Computed values

[PBEsol+U] cubic ZrMnF₆, (001)-plane biaxial strain: -0.5%: maximum local spin moment = 4.695 μ_B
[DFT-r2SCAN] TaCrBa₂SO₅ [I4mm, #107] (remark: not the ground state): maximum local spin moment = 2.612 μ_B
[DFT-PBEsol] GdTlS2 [R-3m]: maximum local spin moment = 6.922 μ_B
[rVV10] RuNO₂F₆ [Cmmm, #65], pressurized to 6 GPa (remark: doubtful: it relaxed to a cell whose proportions differ from the given one's by over 8%): maximum local spin moment = 1.740 μ_B
[HSE12s] NiPSe₃ [C2/m, #12], (001)-plane biaxial strain: +2.4% (remark: not the ground state): maximum local spin moment = 1.650 μ_B
[DFT-HSE06] vanadium gallium oxide V₃GaO₆ [R3, #146]: maximum local spin moment = 1.670 μ_B
[sX-LDA] CuGeF₆ [P1̄, #2], (001)-plane biaxial strain: -0.5%: maximum local spin moment = 0.915 μ_B
[DD-PBE0] lithium ruthenium fluoride LiRuF₆ [P312, #149], (112̄0)-plane biaxial strain: +1%: maximum local spin moment = 1.977 μ_B
[r2SCAN+rVV10] yttrium chromium fluoride YCrF₆ [R3̄, #148], (0001)-plane biaxial strain: -1.5%: maximum local spin moment = 2.547 μ_B, E_strain = -5.749 meV per atom, average in-plane stress (σ_xx + σ_yy)/2 (tensile > 0) = 1.096 GPa
[DFT-PBEsol] intermetallic Li₃CeBi₂ [P3̄m1, #164]: maximum local spin moment = 0.949 μ_B
[DFT-PBEsol] intermetallic TiMnRhSn [F4̄3m, #216], in the unit cell of TiMnCoSn: maximum local spin moment = 0.000 μ_B
[DFT-PBEsol] rubidium osmium fluoride RbOsF₆ [R3̄, #148], in the unit cell of KOsF₆: maximum local spin moment = 1.584 μ_B
[r2SCANh] CuC4N2H4Cl2 [C2/m], at 6 GPa: maximum local spin moment = 0.654 μ_B
[r2SCAN+rVV10] zirconium manganese oxide ZrMn₂O₆ [P3̄1m, #162], in the unit cell of TiMn₂O₆: maximum local spin moment = 2.532 μ_B
[HSE06+D3(BJ)] PtNO2F6 [Cmmm], at 3 GPa: maximum local spin moment = 0.492 μ_B
[HSE12s] cesium ruthenium chloride Cs₂RuCl₆ [Fm3̄m, #225]: maximum local spin moment = 1.707 μ_B
[DFT-PBEsol] intermetallic Mg₃Ti₄Al [P4/mmm, #123], in the unit cell of Mg₃Sc₄Al (remark: doubtful: two programs disagree under PBEsol): maximum local spin moment = 0.865 μ_B
[r2SCAN-L] potassium cobalt oxide KCoO₂ [P4/nmm, #129] (remark: not the ground state): maximum local spin moment = 2.827 μ_B
[DFT-HSE06] InVAsF₆ [P3, #143]: maximum local spin moment = 2.390 μ_B
[DFT-r2SCAN] rubidium chromium sulfide RbCrS₂ [R3m, #160], (101̄0)-plane biaxial strain: +2%: maximum local spin moment = 2.993 μ_B, E_strain = 6.524 meV per atom, average in-plane stress (σ_xx + σ_yy)/2 (tensile > 0) = 2.347 GPa
[r2SCAN+D3(BJ)] SrRuTeO6 [P312], at 5 GPa: maximum local spin moment = 1.284 μ_B
[DFT-HSE06] indium manganese zinc fluoride In₂MnZnF₆ [Fm3̄m, #225]: maximum local spin moment = 4.483 μ_B
[DFT-HSE06] NaFeO6Cl [P312]: maximum local spin moment = 1.814 μ_B
[r2SCAN+rVV10] magnesium manganese oxide MgMnO₂ [P4/mmm, #123] (remark: not the ground state): maximum local spin moment = 4.371 μ_B
[DFT-r2SCAN] barium strontium manganese oxide Ba₂SrMn₂O₈ [R3̄m, #166], (0001) plane strained biaxially by +1.5%, remaining dimensions unchanged: maximum local spin moment = 1.543 μ_B, E_strain = 3.543 meV per atom, average in-plane stress (σ_xx + σ_yy)/2 (tensile > 0) = 2.426 GPa
[DFT-r2SCAN] FeCaOTe [P2₁/m, #11] (remark: doubtful: differences from other cells or methods may come from unequal k-meshes, smearings or other settings): maximum local spin moment = 3.203 μ_B
[DFT-PBEsol] Mo6CoCu [Pm-3] (remark: doubtful): maximum local spin moment = 0.605 μ_B
[DFT-HSE06] sodium lanthanum vanadium oxide NaLaVO₄ [P4/nmm, #129], under uniaxial strain of -2.25% in the [001] direction, other dimensions fixed (remark: not the ground state): maximum local spin moment = 0.765 μ_B, E_strain = 3.338 meV per atom, uniaxial stress σ (positive in tension) = -3.843 GPa
[r2SCAN+rVV10] magnesium nickel oxide Mg₂NiO₃ [Immm, #71], -1.5% axial strain in the [100] direction: maximum local spin moment = 1.634 μ_B, E_strain = 2.105 meV per atom, uniaxial stress σ (positive in tension) = -4.974 GPa
[HISS] Ni₂BaGe₂O₇ [I4/mmm, #139] (remark: not the ground state): maximum local spin moment = 1.755 μ_B
[DFT-HSE06] silver manganese indium telluride AgMnInTe₃ [P1, #1], (100) plane strained biaxially by +3%, remaining dimensions unchanged: maximum local spin moment = 4.499 μ_B
[HSE06+D3(BJ)] CuSeO₃ [P1̄, #2], in the unit cell of AgSeO₃: maximum local spin moment = 0.726 μ_B; vs measured: unstrained CuSeO3 (monoclinic, P21/c): ordered moment = 0.46 μB (for Cu, 1.5 K, neutron diffraction)